With PET-MAD-S 1.6 (machine-learned potential), we obtain for GaSr2VO6 [P4/mmm] a G_VRH of 108.4 GPa, a polycrystalline Young's modulus (Hill) of 268.6 GPa, an elastic stiffness c11 of 315.7 GPa, an elastic stiffness c12 of 113.3 GPa, an elastic stiffness c13 of 108.9 GPa and an elastic stiffness c33 of 256.4 GPa.
Calculations on Cs2SnGeI6 [P4/m] (-3% uniaxial strain along [001]) with LAK (remark: doubtful: it includes the strain energy of another functional's geometry) yield an energy relative to the unstrained structure of 8.320 meV atom⁻¹.
With PET-OMAD-S (machine-learned potential), we obtain for caesium silver antimony chloride double perovskite [Fm-3m, #225] a volume per atom of 30 Å³/atom. Experiment gives Cs2AgSbCl6 (Fm-3m) a volume of 30.32 Å³/atom (213 K, diffraction).
With DFT (PBEsol), we obtain for InAlO3 [R3c, #161] a compression modulus of 181 GPa.
With DFT (PBE), we obtain for HgInGaTe4 [I-4, #82] (+2.25% biaxial strain parallel to (001)) a lattice constant a of 6.559 Å, a c lattice constant of 11.91 Å, a calculated density of 5.806 g cm⁻³, an avg. NN distance rNN of 2.732 Å, a minimum first-shell coordination distance d_min of Ga of 2.674 Å and a longest Ga bond length in the first coordination shell of 2.674 Å.
With LAK, we obtain for bcc molybdenum a density of electronic states g(E) within roughly 0.2 eV on either side of the Fermi level of 0.536 states/eV per atom, an average vF of 8.227 10⁵ m/s, a G_VRH of 114.7 GPa, a polycrystalline Young's modulus (Hill) of 297.4 GPa, an elastic stiffness c11 of 451.2 GPa and an elastic stiffness c12 of 140.3 GPa. Measurements on Mo (Im-3m) find a shear modulus of 120 GPa (bcc), a Young's modulus of 324 GPa (bcc), a C11 of 460 GPa (bcc, single crystal, 298 K) and a C12 of 176 GPa (bcc, single crystal, 298 K).
Calculations on K5RbS6 [Amm2] (-3% biaxial strain in the (100) plane) with PET-MAD-S 1.6 (machine-learned potential) yield an energy relative to the unstrained structure of 7.035 meV atom⁻¹ and a mean in-plane stress (negative in compression) of -1.200 GPa.
With revPBE, we obtain for TaAl [P4/mmm, #123] a volume per atom of 17 Å³/atom.
Calculations on Cs2CuNbSe4 [Fddd, #70] (external pressure of 1 GPa) with PET-OMAD-S (machine-learned potential) yield a volume per atom of 31 Å³/atom. In experiments on Cs2CuNbSe4 (Fddd) at ambient pressure, the volume is 33.39 Å³/atom (293 K, diffraction).
With DFT (PBE), we obtain for RuPt2Ni [P4/mmm, #123] (ε_[110] = -2.4%, uniaxial) a lowest q = 0 optical phonon frequency ν_opt (minus sign if imaginary) of 104.8 1/cm.
With PBE+U, we obtain for TaWO4 [P-421m, #113] a density of electronic states g(E) within roughly 0.4 eV on either side of the Fermi level of 0.375 states/eV per atom.
With DFT (r2SCAN), we obtain for B1 lead monosulfide a lattice constant a of 5.974 Å, a calculated density of 7.455 g cm⁻³ and an avg. NN distance rNN of 2.987 Å. When PbS (Fm-3m) is measured, a = 5.93 Å (single crystal, 300 K) and the density is 7.58 g/cm³ (galena, 298 K, approximate).
With DFT (LDA), we obtain for Sr3ZrHfTiO9 [Amm2] (at 20 GPa) a hole effective mass (harmonic mean over directions) of 1.289 mₑ.
Calculations on In5GaTe2Se4 [P3m1, #156] (ε_[11-20] = +0.5%, uniaxial) with PBE+D3(BJ) yield a lattice constant a of 4.095 Å, a c lattice constant of 24.98 Å, a calculated density of 5.543 g cm⁻³, an avg. NN distance rNN of 2.697 Å, a minimum first-shell coordination distance d_min of Te of 2.813 Å and a longest Te bond length in the first coordination shell of 2.816 Å.
Calculations on boron nitride [Fmm2, #42] (ε_[100] = -1.2%, uniaxial) with r2SCAN+rVV10 yield a volume per atom of 9 Å³/atom. In the lab, unstrained BN (F-43m) shows a volume of 5.91 Å³/atom (diffraction).
With rev-vdW-DF2, we obtain for TaMoSTe3 [P3m1, #156] (ε_[1-100] = -1.2%, uniaxial) a computed Eg of 0.0 eV.
With PET-MAD-S 1.6 (machine-learned potential), we obtain for Cs2NaI3 [P-3m1, #164] a formation energy of -1.8 eV/atom.
With DFT (PBE), we obtain for GeSiO4 [P1] (P1 order with 25% unlike pairs) (remark: doubtful: the cells may differ in a second way, such as a distortion that only some of them made, so their differences needn't come from the stated change) a volume per atom of 16 Å³/atom.
With DFT (PBEsol), we obtain for Sn2GeSiO8 [P2/m, #10] (-2% biaxial strain parallel to (001)) (remark: without LO-TO splitting) a maximum zone-center phonon frequency (no LO-TO splitting) of 845 1/cm.
Calculations on D022 tantalum trialuminide [I4/mmm, #139] (ε_[110] = +1%, uniaxial) with PET-OMat-S (machine-learned potential) yield an energy relative to the unstrained structure of 1.212 meV atom⁻¹ and a tension-positive uniaxial stress of 2.461 GPa.
Calculations on rutile-type vanadium difluoride (+0.5% biaxial strain parallel to (001)) with DFT (PBEsol) yield a lattice constant a of 4.756 Å, a c lattice constant of 3.235 Å, a calculated density of 4.036 g cm⁻³, an avg. NN distance rNN of 2.061 Å, a minimum first-shell coordination distance d_min of V of 2.061 Å and a longest V bond length in the first coordination shell of 2.076 Å. Experiment gives unstrained VF2 (rutile, P42/mnm) a = 4.804, c = 3.237 Å. Experiment gives unstrained VF2 (tetragonal, P42/mnm) a density of 3960 kg/m³.
Calculations on InAlBi2 [R-3m, #166] (ε_[0001] = +1.5%, uniaxial) with DFT (PBE) yield a density of electronic states g(E) within roughly 0.2 eV on either side of the Fermi level of 0.606 states/eV per atom and an average vF of 8.160 10⁵ m/s.
With DFT (PBE), we obtain for NaBiSe2 [P4/mmm, #123] a volume per atom of 26 Å³/atom.
With DFT (PBEsol), we obtain for CdS [P63/mmc] (remark: doubtful) a static relative permittivity of 30. Measurements on CdS (P63mc) find a static permittivity of 9.4.